First-principles data

VCo3 (P6_3/mmc, No. 194), -1% (10-10) biaxial strain / hybrid DFT (HSE06) / atomic volume: 10.2 Å^3/atom [experiment: unstrained VCo3 (P6/mmm): volume = 11.21 Å³/atom (diffraction)]
W3S2Se4 (P3m1), +1% uniaxial strain along [11-20] / r2SCAN+D3(BJ) / atomic volume: 20.4 Å^3/atom
In3Al3N5Sb (P3m1) / PET-MAD-S 1.6 (machine-learned potential) / atomic volume: 15.4 Å^3/atom
Zn2Hg2SSe3 (P3m1, No. 156) / PET-MAD-S 1.6 (machine-learned potential) / atomic volume: 25.2 Å^3/atom
Ru2CoNiAl4 (P4mm, No. 99) / PET-OMat-S (machine-learned potential) / atomic volume: 12.8 Å^3/atom
HfZrC2 (P-3m1, No. 164) / SOGGA / atomic volume: 12.4 Å^3/atom
AgCdInSe3 (P1, No. 1), ordering with Cm symmetry, 71% of pairs unlike / hybrid DFT (HSE06) / atomic volume: 28.6 Å^3/atom
Cd4ZnSe3STe (C2, No. 5), ordering with C2 symmetry, 40% of pairs unlike / Stillinger-Weber (force field) / atomic volume: 27.1 Å^3/atom
TaCo2Ni (I-4m2, No. 119) / DFT (r2SCAN) / atomic volume: 12.1 Å^3/atom
SnGe3Se3Te (Amm2, No. 38), +2% (100) biaxial strain / SevenNet-l3i5 (machine-learned potential) / atomic volume: 26.5 Å^3/atom
Sr2Ti2O5 (P4/mmm) / DFT (r2SCAN) / atomic volume: 13.0 Å^3/atom
Ta4Ru3 (P6/mmm, No. 191) / DFT (PBEsol) / atomic volume: 16.0 Å^3/atom
Th2NAsO (Cm, No. 8) / r2SCAN+rVV10 / atomic volume: 19.8 Å^3/atom
Fe2CoPt3 (Cmmm, No. 65), at a pressure of 5 GPa / EAM (force field) / atomic volume: 12.6 Å^3/atom
dinickel germanide (P-62m, No. 189) / DFT (r2SCAN) / atomic volume: 11.7 Å^3/atom
TiWO5 (Amm2) / DFT (PBEsol) / atomic volume: 12.9 Å^3/atom